Within vdW-DF3-opt2, Pt3Pd2Cu (P-3m1) (at 6 GPa) is found to have a computed band gap Eg of 0.00 eV.

Within hybrid DFT (HSE06), Fe₁₂Mn₃Ni (Pm3̄m) is found to have a computed band gap Eg of 0.00 eV.

Within DFT-LDA, PbCdSTe (R3m) is found to have a computed band gap Eg of 0.00 eV.

M'-YTaO₄ (+1.2% shear deformation between [010] and [001]) was studied in optB88-vdW, where its computed band gap Eg equals 4.16 eV. Experimentally, YTaO4 (P2/c) has an optical gap of 5.1 eV (at an unstated temperature, from absorption and luminescence, on a powder).

Within DFT (r2SCAN), FeIn2S4 (I-4) (remark: doubtful: so small a gap may close between the k-points) is found to have a computed band gap Eg of 0.10 eV. Experiment gives FeIn2S4 (alloy, Fd-3m) a band gap of 1.38 eV (300 K, optical transmission).

Within DFT (PBEsol), YN₂ (Fm3̄m) is found to have a computed band gap Eg of 0.00 eV.

C₈H₁₀N₂O₆ (P1) (at a pressure of 3 GPa) was studied in evGW0@r2SCAN, where its computed band gap Eg equals 5.35 eV.

Within PBEsol+DMFT, Ag₄MoTe₄ (I4̄2m) is found to have a computed band gap Eg of 0.00 eV.

Within DFT (r2SCAN), Zr₃Ti₂Si₃ (Cmcm) (under biaxial strain of +0.5% in the (100) plane) is found to have a computed band gap Eg of 0.00 eV.

Nb₄Mo₃Co₂ (P3̄m1) was studied in MS-PBEl, where its computed band gap Eg equals 0.00 eV.

In₃Sc₂P₅ (R3̄m) was studied in vdW-DF3-opt1, where its computed band gap Eg equals 0.00 eV.

Within hybrid DFT (HSE06), TiNb5B3 (R3) is found to have a computed band gap Eg of 0.00 eV.